| Compound | Space group | Functional | Volume [Å³ per atom] | observed |
|---|---|---|---|---|
| rubidium thulium oxide (RbTmO2) | R-3m | PET-OMat-S (machine-learned potential) | 16.9 | volume 16.57 Å³/atom (diffraction) |
| As2Fr2Ge | Ibam | PET-MAD-S 1.6 (machine-learned potential) | 37.9 | - |